wurtzite InN in P63mc (+1% biaxial strain in the (0001) plane) was studied in SevenNet-l3i5 (machine-learned potential), where its volume per atom equals 16 Å³ per atom. In the lab, unstrained InN (P63mc) shows a volume of 15.39 Å³/atom (diffraction).

Within PBE, SnSiGe2 in P3m1 (+1.6% biaxial strain in the (0001) plane, other dimensions held) is found to have a mean nearest-neighbour distance of 2.527 Å, a min. Sn–1NN distance of 2.638 Å and a maximum distance from Sn to its first-shell neighbors of 2.705 Å.

A 2D slab of NbS2 (+1.5% uniaxial strain in its plane, at right angles to a shortest lattice vector) was studied in PBE, where its mean nearest-neighbour distance equals 2.483 Å, its thickness t measured between outermost atomic centres equals 3.112 Å, its min. S–1NN distance equals 2.483 Å, its maximum distance from S to its first-shell neighbors equals 2.494 Å and its in-plane transverse strain equals -0.561 %.

Within PBE, La3Cr2Ga7 in Cmmm is found to have a total magnetic moment per atom of 0.5 Bohr magnetons per atom.

Within PBE+U, BaNiC2O6 in C2/m is found to have a largest local spin magnetic moment μ_spin of 1.830 μ_B.

Within HSE06@PBE, Y3GeN3O2 in Fmm2 (+0.75% biaxial strain in the (001) plane) is found to have a computed VBM–CBM gap of 3.6 eV.

LiSrLaTi3O9 in P3m1 was studied in PBE, where its hole eff. mass (directional harmonic avg.) equals 1.410 m₀.

Within PET-MAD-S 1.6+D3(BJ) (machine-learned potential), CdPtBr6 in R-3m is found to have a volume per atom of 35 Å³ per atom.

Within MACE-MPA-0 (machine-learned potential), TiW3Al2C2 in P3m1 is found to have a volume per atom of 13 Å³ per atom.

Within PET-OMAD-S+D3(BJ) (machine-learned potential), HgIn2S4 in P-42m is found to have an arithmetic mean of the Voigt and Reuss shear moduli of 17.82 GPa, a Hill Young's modulus EH of 46.24 GPa, an elastic tensor component C11 of 53.79 GPa, an elastic tensor component C12 of 38.57 GPa, an elastic tensor component C13 of 28.48 GPa and an elastic tensor component C33 of 47.34 GPa.

Within PBE+U, KMnF3 in Imma is found to have a largest local spin magnetic moment μ_spin of 4.660 μ_B. Measurements on KMnF3 (Pnma) find an ordered moment of 4.8 μB (for Mn, give or take 0.2, at 10 K, by neutron diffraction, on a powder).

Within optB88-vdW, Hf3ZrO8 in P1 (+0.5% biaxial strain in the (001) plane) is found to have a computed smallest valence-to-conduction band gap at the same k-point of 4.423 eV.

InGaAl2S6 in P-3m1 was studied in PBEsol, where its elastic tensor component C13 equals 44.08 GPa, its elastic tensor component C33 equals 168.4 GPa, its elastic tensor component C44 equals 45.58 GPa, its Poisson's ratio (Voigt–Reuss–Hill average) equals 0.338, its aggregate compressional wave velocity VP equals 5.917 km/s and its polycrystalline transverse sound velocity equals 2.925 km/s.

ReMo3SSe7 in P3m1 was studied in PET-MAD-S 1.6 (machine-learned potential) (remark: doubtful: it includes the strain energy of another functional's geometry), where its formation energy equals -0.6 eV atom⁻¹.

A 2D slab of BiSbS3 (+1.5% biaxial strain in its plane) was studied in LDA, where its me* equals 0.14 m₀.

Within PBE, AuMnP in P-62m (on the lattice of CuMnP) is found to have a density of electronic states g(E) within roughly 0.2 eV on either side of the Fermi level of 0.443 states/eV per atom, a spin polarization near the Fermi level of -57.82 % and a largest local spin magnetic moment μ_spin of 1.532 μ_B.